formula & symmetry & system & functional & remark & result & experiment \\
\hline
NbWGeSi3 & Pm & neutral Nb vacancy (next to 2 Ge and 8 Si), 24-atom cell, from the pure elements & r2SCAN+SOC & doubtful: it includes the strain energy of another functional's geometry & formation energy 3.90 eV & - \\
CoAgAl2 & P4/mmm & - & PET-OMat-S (machine-learned potential) & - & shear modulus (VRH average) 50.26 GPa; E_Hill 131.7 GPa; elastic stiffness coefficient c11 188.3 GPa; elastic stiffness coefficient c12 92.01 GPa; elastic stiffness coefficient c13 95.51 GPa; elastic stiffness coefficient c33 124.2 GPa & - \\
NaTl (001) & Fd-3m & 5.8 Å film & DFT (PBE) & doubtful & D(E) averaged from about 0.2 eV below to about 0.2 eV above E_F 1.003 states/eV per atom & - \\
NbZn3 & - & (111)-oriented slab, about 9 Å thick & DFT (PBE) & - & lattice constant a 5.558 Å; mean NN distance 2.627 Å; thickness t measured between outermost atomic centres 7.236 Å & - \\
Na4Li2ZnGa2 & Cm & - & AM05 & - & D(E) averaged from about 0.4 eV below to about 0.4 eV above E_F 0.387 states/eV per atom & - \\
SnGeSi & C2/m & - & PET-OMat-S (machine-learned potential) & - & ΔH_f 0.08 eV per atom & - \\
MnP-type CoAs (010) & - & 6.9 Å film & DFT (PBEsol) & - & work function φ 4.94 eV & - \\
Ba2ZrTiO6 & P4mm & - & DFT (PBEsol) & - & calculated electronic band gap 2.33 eV & Ba2ZrTiO6 (alloy, Pm-3m): band gap = 3.3 eV (diffuse reflectance) \\
rock-salt NbC & - & Cl dopant on a C site, 25% Cl & LAK & - & D(E) averaged from about 0.4 eV below to about 0.4 eV above E_F 0.312 states/eV per atom & - \\
anti-CdI2-type Ti2O & P-3m1 & (10-10) surface, 12.9 Å film & optB86b-vdW & - & D(E) averaged from about 0.2 eV below to about 0.2 eV above E_F 1.053 states/eV per atom & - \\
RuNiSi & P-62m & - & r2SCAN meta-GGA & - & lattice constant a 6.635 Å; cell parameter along the c axis 2.872 Å; ρ_calc 8.546 g/cm^3; mean NN distance 2.426 Å; smallest interatomic separation 2.371 Å & - \\
Fe4O3F5 & Amm2 & neutral O vacancy defect (site 3 of 3), 24-atom cell & DFT (PBE) & - & mean radial displacement of the defect's first coordination shell (positive outward) 0.316 Å; greatest distance moved by any host atom 0.516 Å & - \\
Au2O3 & Fdd2 & - & HSE06@PBE & - & calculated lowest direct bandgap 2.774 eV & - \\
TaWS4 & - & sheet & DFT-LDA & - & lattice constant a 3.209 Å; b-axis lattice constant 5.569 Å; thickness t measured between outermost atomic centres 3.109 Å & - \\
Sb4SSe3Te2 & Cm & sheet, 1 layer & r2SCAN+rVV10 & - & direction-averaged hole mass m_h (harmonic mean) 0.509 m₀ & - \\
ordered In0.5Ga0.5P (11-20) & P3m1 & 10.0 Å film & HSE06@PBE & - & electron affinity 3.62 eV & - \\